Computed values

CaSr2B2O6 in C2/m by DFT (r2SCAN) → ω_max(Γ) of the simulation cell 1265 cm-1
GaKSe2 in I4/mcm, in the KGaPo2 lattice by DFT (PBEsol) → lowest zone-centre optic mode frequency (negative when imaginary) -40.40 cm-1
LiNa2CuO2 in I4/mmm by hybrid DFT (HSE06) → computed band gap Eg 3.3 eV
HgF2 in Pnma by TM → ΔEf -1.6 eV atom⁻¹; vs observed: HgF2 (Fm-3m): formation enthalpy = -405 kJ/mol (298 K)
Al3InP2As2 in Cm by DFT (r2SCAN) → volume per atom 23 Å^3/atom
GaCu2BaS4 in I-42m by hybrid DFT (HSE06) (remark: doubtful: it includes the strain energy of another functional's geometry) → ΔEf -0.9 eV atom⁻¹
CsK2RbAu2P2 in Pm by DFT (r2SCAN) → effective mass of electrons 0.43 m0
Pb5Al6 in R-3c by DFT (r2SCAN) → ΔEf 0.3 eV atom⁻¹
wurtzite CdTe in P6_3mc by GLLB-SC → computed min. direct gap 1.378 eV; vs observed: CdTe (P63mc): band gap = 1.47 eV (film, UV-Vis absorption)
CdCu2SiSe4 in I-42m by DFT (PBEsol) → second-order elastic constant C13 58.63 GPa, second-order elastic constant C33 85.84 GPa, second-order elastic constant C44 35.01 GPa, Voigt-Reuss-Hill Poisson ratio ν_VRH 0.337, polycrystalline longitudinal sound velocity 4.341 km/s, speed of sound (shear waves, polycrystal) 2.153 km/s
Al2Ni in P-3m1 by DFT (r2SCAN) → ΔEf -0.3 eV atom⁻¹
Sn2ZnHgSb4 in I-4 by DFT (LDA) (remark: without LO-TO splitting) → highest optical phonon frequency at Γ 198 cm-1
PbHgCu2S4 in I-42m, at 3 GPa by r2SCAN+SOC → computed band gap Eg 0.0 eV
SbTeCl in P63mc by rev-vdW-DF2 → computed band gap Eg 0.9 eV
Mg2Zn2SnSiO8 in C2/m by DFT (r2SCAN) → effective mass of electrons 0.31 m0
ZnAg3 in I4/mmm by PBEsol+SOC → computed band gap Eg 0.0 eV
Sn6SiGe3 in R3m by hybrid DFT (HSE06) → ΔH_mix relative to Sn3Ge2 (R3m) and Sn3Si2 (R3m) -0.656 meV per atom
Mg2BaO3 in Immm, at 8 GPa by r2SCAN+D3(BJ) → static εr 12
TiZrAs2O in C2/m by SevenNet-0 (machine-learned potential) → bulk modulus B0 72 GPa
AgPtCa6 in Amm2 by PET-OMAD-S (machine-learned potential) → bulk modulus B0 26 GPa
3R-NbS2, shear strain of +4.5% between the [11-20] and [0001] directions by rVV10 → lowest zone-centre optic mode frequency (negative when imaginary) 200.5 cm-1
BeCu2SiS4 in I-42m by DFT (r2SCAN) → static εr 9
YInSc2N4 in R-3m by DFT (r2SCAN) (remark: doubtful: it includes the strain energy of another functional's geometry) → ΔEf -1.6 eV atom⁻¹
AuCs5O2Se in P4/mmm by hybrid DFT (HSE06) → density 4.750 g cm⁻³, average nearest-neighbor distance 2.738 angstrom, a-axis length 5.914 angstrom, c lattice constant 9.720 angstrom, average distance from the Se site to its 12 nearest neighbors 3.978 angstrom